Computed values

[DFT-LDA] trigonal Al3FePd2 (P-3m1): atomic volume = 12.8 A^3/atom
[r2SCAN+rVV10] monoclinic AuCuNiSe (P2_1/m): atomic volume = 15.3 A^3/atom
[r2SCAN meta-GGA] GeNbO4 (Pna21), no spin: atomic volume = 11.8 A^3/atom
[r2SCAN meta-GGA] trigonal AlBO3 (P-3m1): atomic volume = 8.5 A^3/atom; vs measured: AlBO3 (R-3c): volume = 7.91 Å³/atom (diffraction)
[r2SCAN+U] trigonal As2MgO6 (P-31m): atomic volume = 10.0 A^3/atom
[r2SCAN+rVV10] rhombohedral CoSb2TiZn (R3m): atomic volume = 21.2 A^3/atom
[r2SCAN meta-GGA] hexagonal OZr3 (P6_222): atomic volume = 18.0 A^3/atom; vs measured: OZr3 (R-3c): volume = 17.83 Å³/atom (diffraction)
[r2SCAN+rVV10] LaCdAsO (P4/nmm): atomic volume = 20.4 A^3/atom
[r2SCAN+rVV10] monoclinic Cu2O4SnZn (P2/c): atomic volume = 12.3 A^3/atom
[r2SCAN meta-GGA] orthorhombic O3SrTc (Cmc2_1): atomic volume = 12.9 A^3/atom
[r2SCAN meta-GGA] Pt3Ga (P1), no spin: atomic volume = 15.2 A^3/atom; vs measured: Pt3Ga (P4/mbm): volume = 14.76 Å³/atom (diffraction)
[r2SCAN+rVV10] orthorhombic Cd2Fe2S10Zn5 (Pma2): atomic volume = 20.9 A^3/atom